We ran DFT (r2SCAN) on a neutral Pd-on-Se antisite in PdBiSe [P213] (24-atom cell) and found that its electronic density of states near the Fermi level (within about 0.4 eV) is 0.391 states/eV per atom.

We ran DFT (r2SCAN) on the Nb₂Se (100) surface [C2/m, #12] (6.9 Å film) and found that its calculated bandgap energy is 0.00 eV.

When Zr₈RhPd₃ [P4/mmm, #123] is calculated with BEEF-vdW, the electronic density of states near the Fermi level (within about 0.4 eV) is 0.783 states/eV per atom.

We ran DFT (LDA) on a silicon-on-sulfur substitution (SiS) in famatinite (Cu₃SbS₄) (1 in 16) (remark: doubtful: it includes the strain energy of another functional's geometry) and found that its substitution energy is 1.77 eV.

When Ti₂MoRh [Fm3̄m, #225] is calculated with DFT (r2SCAN), the electronic density of states near the Fermi level (within about 0.4 eV) is 0.790 states/eV per atom.

We ran mBEEF on YGa₃As₂N₂ [Pmm2, #25] and found that its electronic density of states near the Fermi level (within about 0.4 eV) is 0.108 states/eV per atom.

When TlHCl₂ [P2₁/m, #11] is calculated with rVV10, the formation enthalpy is -0.87 eV per atom.

We ran PET-OMat-S (machine-learned potential) on Cd substituting for Cu in Pt7Cu [Fm-3m] (1 in 4) and found that its substitution energy is -0.34 eV.

When a neutral Ge-on-Fe antisite in YFeGe2 [R-3m] (32-atom cell, from the pure elements) is calculated with optB86b-vdW (remark: not the ground state; doubtful: it includes the strain energy of another functional's geometry), the E_form is 0.76 eV.

When NaCa3Bi2H [Immm] is calculated with r²SCAN+SOC, the mean atomic volume is 26.6 Å^3/atom.

We ran OFR2 on LaTiO₃ (lanthanum titanium trioxide) [C2/m, #12] and found that its electronic density of states near the Fermi level (within about 0.2 eV) is 0.254 states/eV per atom.

We ran r²SCAN+rVV10 on Ga3B2P5 [R3m] and found that its calculated maximum gap around the Fermi energy is 0.823 eV and its calculated E_LUMO − E_HOMO is 0.823 eV.

When the CuSn₂As₃ (010) surface [Cc, #9] (6.2 Å film) is calculated with hybrid DFT (HSE06), the calculated bandgap energy is 0.00 eV.

When Ca₂Ag [P6̄2m, #189] is calculated with WC, the electronic density of states near the Fermi level (within about 0.4 eV) is 0.738 states/eV per atom.

We ran BLYP on a (110)-oriented surface of Al₂Se₃ (dialuminum triselenide) [Imm2, #44] (18.1 Å film) and found that its electron affinity χ is 3.63 eV.

We ran hybrid DFT (HSE06) on an aluminum-on-nickel substitution (AlNi) (10-fold site) in PtPd₃Ni₄Si₈ [Pm, #6] (1 in 8) and found that its substitution energy is 2.23 eV.

We ran PET-OMat-S (machine-learned potential) on a neutral rhodium antisite on the germanium site (RhGe) in RhAl₆Ge₂ [P31m, #157] (54-atom cell, from the pure elements) and found that its E_form is -2.47 eV.

When the MgLaCu₂Al (100) surface [I4̄m2, #119] (8.3 Å film) is calculated with DFT (LDA) (remark: doubtful: it includes the strain energy of another functional's geometry), the specific surface energy is 1.20 J/m2.

When a neutral hafnium antisite on the vanadium site (Hf_V) in Hf₂V₃Rh [R3̄m, #166] (24-atom cell, from the pure elements) is calculated with DFT-PBEsol, the E_form is 0.72 eV.

When a (010)-oriented surface of MgTe₂ (magnesium ditelluride) [Pnnm, #58] (17.6 Å film) is calculated with DFT-PBEsol, the specific surface energy is 0.36 J/m2.

We ran SevenNet-0+D3(BJ) (machine-learned potential) on Rb2K2Zn2SiGe [Amm2] and found that its bulk modulus is 15 GPa.

We ran DFT-PBEsol on the (100) surface of Hf4NbC5 [I4/m] (3.6 Å film) and found that its electronic density of states near the Fermi level (within about 0.2 eV) is 0.498 states/eV per atom.

We ran hybrid DFT (HSE06) on ordered In₀.₅Al₀.₅N [Pmn2₁, #31] and found that its calculated maximum gap around the Fermi energy is 2.260 eV and its calculated E_LUMO − E_HOMO is 2.260 eV. Measurements on In0.5Al0.5N (alloy, wurtzite, P63mc) find an optical gap of 2.56 eV (film, sputtered on sapphire, degenerate n-type 10^20-10^21 cm-3, Burstein-Moss shifted).

When the (010) surface of MnB4 [Pnnm] (8.0 Å film) is calculated with DFT (LDA) (remark: doubtful: it includes the strain energy of another functional's geometry), the specific surface energy is 4.51 J/m2.

We ran r²SCAN+D4 on Cs₆KNaS₄ [I4̄2m, #121] and found that its directionally averaged hole effective mass (harmonic mean) is 2.221 m0.

When a lithium-on-nickel substitution (LiNi) (next to 3 Fe, 6 Ni and 3 Pd) in Fe₂CoPd₃Ni₂ [R3m, #160] (25% Li) is calculated with DFT-PBEsol, the length of lattice vector a is 2.621 angstrom, the lattice constant c is 50.77 angstrom, the average of the 12 shortest interatomic distances from the doping site is 2.646 angstrom and the per-atom volume change ΔV/V0 is 1.268 %.

We ran SevenNet-0 (machine-learned potential) on a neutral As vacancy (site 2 of 2) in In3PAsSb [Pm] (24-atom cell, from the pure elements) and found that its E_form is 1.59 eV.

We ran Stillinger-Weber (force field) on HgS (mercury(II) sulfide) [P4₂/mnm, #136] and found that its mean atomic volume is 27.1 Å^3/atom. When HgS (F-43m) is measured, the volume is 25.05 Å³/atom (diffraction).

When the Au₅CuBi₄ (110) surface [I4, #79] (12.1 Å film) is calculated with DFT (LDA) (remark: doubtful: it includes the strain energy of another functional's geometry), the specific surface energy is 0.83 J/m2.

We ran DFT-PBEsol on the Li₂NiIn (110) surface [F4̄3m, #216] (10.8 Å film) and found that its calculated bandgap energy is 0.00 eV.

We ran DFT (LDA) on the Mg₄AgIn₅ (110) surface [P4/mmm, #123] (6.8 Å film) (remark: doubtful) and found that its electronic density of states near the Fermi level (within about 0.2 eV) is 0.479 states/eV per atom.

We ran r²SCAN+SOC on N substituting for S (site 2 of 3) in Sc5GeS5 [C2/m] (1 in 20) and found that its electronic density of states near the Fermi level (within about 0.4 eV) is 0.195 states/eV per atom.